Within LDA, zirconium diselenide (P-3m1) is found to have an elastic constant C44 of 13.74 GPa and a Poisson's ratio (Hill average) of 0.211.
rock-salt vanadium carbide (biaxial ε_∥ = -1%, (001) plane) was studied in GFN1-xTB (tight binding), where its energy relative to the unstrained cell equals 1.803 meV/atom and its mean in-plane stress, positive in tension equals -4.667 GPa.
Within rVV10, SbBN2 (P-6m2) is found to have a density of 5.298 g/cm³, a mean distance to the nearest neighbour of 1.956 Å, a lattice constant a of 3.388 Å, a lattice constant c of 5.062 Å and a mean distance from the Sb site to its 3 nearest neighbours of 1.956 Å.
double perovskite Cs2AgSbBr6 (Fm-3m) was studied in PBE, where its calculated smallest direct gap equals 1.896 eV.
Within PBEsol, InAu3O2 (Pmma) (+1.5% [001] uniaxial strain) is found to have a density of states within about 0.4 eV of the Fermi level of 0.206 states/eV per atom, an energy relative to the unstrained cell of 0.128 meV/atom and a uniaxial stress, positive in tension of 0.221 GPa.
SrZrO2Br2 (P4mm) was studied in PBE+rVV10L, where its electron effective mass equals 0.97 m_e.
Within PBE, Ba2TiSnO6 (P4/mmm) (remark: doubtful) is found to have a hole mass (harmonic mean over directions) of 1.114 m_e.
cuprous oxide (Pn-3m) was studied in WC, where its volume equals 12.7 Å³/atom. Experimentally, it has a volume of 12.96 Å³/atom (diffraction).
fcc aluminum was studied in revPBE, where its density of states within about 0.2 eV of the Fermi level equals 0.385 states/eV per atom and its mean Fermi velocity equals 15.11 10⁵ m/s.
Within PBEsol, Pb2HfSnO6 (P4mm) (biaxial ε_∥ = +1%, (001) plane) is found to have an energy relative to the unstrained cell of 2.118 meV/atom and a mean in-plane stress, positive in tension of 2.689 GPa.
Within PBEsol, PdPt3 (P4/mmm) (constrained to the PdNi3 lattice) is found to have a density of states within about 0.2 eV of the Fermi level of 1.119 states/eV per atom, a mean Fermi velocity of 4.928 10⁵ m/s, a Drude plasma energy (mean over directions) of 10.48 eV, a Drude plasma energy (in the basal plane) of 10.55 eV, a Drude plasma energy (along c) of 10.34 eV and a resistivity times mean free path, ρλ (mean over directions) of 3.335 10⁻¹⁶ Ω m².
RuCu3 (P4/mmm) was studied in PET-OMat-S (machine-learned potential), where its bulk modulus equals 173 GPa.
Within PBEsol, Na6S2HCl (C2) (remark: doubtful) is found to have a hole mass (harmonic mean over directions) of 2.703 m_e.
Within LDA, InGa2AlSb4 (R3m) (remark: without LO-TO splitting) is found to have a highest zone-center phonon of 324 cm-1.
Within PBEsol, Ba3RhVO7 (I4mm) is found to have a magnetic moment of 0.02 μB/atom.
Within PBEsol, GaAlPSb (Pmm2) is found to have a longest distance from Sb to its first shell of neighbours of 2.616 Å.
Within PET-OMAD-S (machine-learned potential), ordered HgSe0.5Te0.5 (P3m1) (+2.4% strain along [11-20], no Poisson relaxation) is found to have an energy relative to the unstrained cell of 3.432 meV/atom and a uniaxial stress, positive in tension of 1.412 GPa.
Within r2SCAN, LuTaPtZn (P4mm) is found to have a volume of 18.2 Å³/atom.
Within PBEsol, Mo3TlTe3 (P63/m) (biaxial ε_∥ = -1.5%, (10-10) plane) is found to have a lattice constant c of 4.494 Å, a density of 8.419 g/cm³, a mean distance to the nearest neighbour of 2.831 Å, a shortest distance from Te to its first shell of neighbours of 2.808 Å, a longest distance from Te to its first shell of neighbours of 2.835 Å and a strain normal to the (10-10) plane of 1.446 %. In experiments on unstrained Mo3TlTe3 (P63/m), a = 9.44, c = 4.59 Å.
Within PBEsol, tetragonal lead titanate (biaxial ε_∥ = -2%, (001) plane) (remark: doubtful) is found to have a static dielectric constant of 39.9. Measurements on unstrained PbTiO3 (tetragonal perovskite, P4mm) find a static permittivity of 200 (298 K).
RuSi2 (Fm-3m) was studied in PBE, where its density of states within about 0.2 eV of the Fermi level equals 0.757 states/eV per atom and its mean Fermi velocity equals 5.625 10⁵ m/s.
Within PBEsol, CuInSn2O6 (Pmm2) is found to have a lattice constant a of 3.432 Å, a lattice constant b of 7.926 Å, a lattice constant c of 5.106 Å, a density of 6.120 g/cm³ and a mean distance to the nearest neighbour of 2.006 Å.
ordered Ta0.5Nb0.5N (P-6m2) was studied in PET-OMat-S (machine-learned potential), where its lowest optical phonon at the zone centre (negative if imaginary) equals 158.8 cm⁻¹.
MgCd2ZnSe4 (P3m1) was studied in HSE06@PBE, where its calculated smallest direct gap equals 1.919 eV.